DFT results

optB88-vdW run on Pb11Bi (space group Pmm2) finished: mean atomic volume = 34 Å3/atom
GGA-PBE run on MoGeSi (space group I4mm), +1% biaxial strain in the (001) plane finished: mean atomic volume = 15 Å3/atom
PET-OMat-S (machine-learned potential) run on half-Heusler titanium cobalt antimonide (space group F-43m), +2.4% isotropic strain within the (111) plane finished: mean atomic volume = 18 Å3/atom
GGA-PBE run on beryllium dibromide (BeBr2) (space group P3121) finished: mean atomic volume = 27 Å3/atom; vs measured: BeBr2 (Ibam): volume 26.77 Å³/atom (diffraction)
GFN1-xTB (tight binding) run on SnGe3 (space group P3m1), -2.4% uniaxial strain along [0001] finished: mean atomic volume = 26 Å3/atom
GGA-PBE run on TiVGe2 (space group Pmmm), at 1.5 gigapascals finished: mean atomic volume = 15 Å3/atom
SCAN run on KH2PO3Te (space group Cm), uniaxial strain ∥ [010]: +2.4% finished: mean atomic volume = 16 Å3/atom
GGA-PBEsol run on Cs2PbO3 (space group Cmc21), at 2 gigapascals finished: mean atomic volume = 21 Å3/atom
GGA-PBEsol run on PtAgCuAl (space group Pmmm), -1% uniaxial strain along [010] finished: mean atomic volume = 14 Å3/atom
Stillinger-Weber (force field) run on ordered CdS0.5Te0.5 (space group P3m1) finished: mean atomic volume = 29 Å3/atom
GGA-PBE run on BaCaZr2O6 (space group Cmmm) finished: mean atomic volume = 14 Å3/atom
DFT-LDA run on Ru5Ir (space group P-6m2), uniaxial strain ∥ [1-100]: +2.4% finished: mean atomic volume = 13 Å3/atom
PET-OMat-S (machine-learned potential) run on LiAu6Cd (space group P4/mmm) finished: mean atomic volume = 18 Å3/atom
GGA-PBE run on ScSi2TaO8 (space group I-4m2), +1% uniaxial strain along [001] finished: mean atomic volume = 11 Å3/atom
r²SCAN+D4 run on InGaAl4As6 (space group C222) finished: mean atomic volume = 23 Å3/atom
GGA-PBE run on VRuB (space group Pmma) finished: mean atomic volume = 11 Å3/atom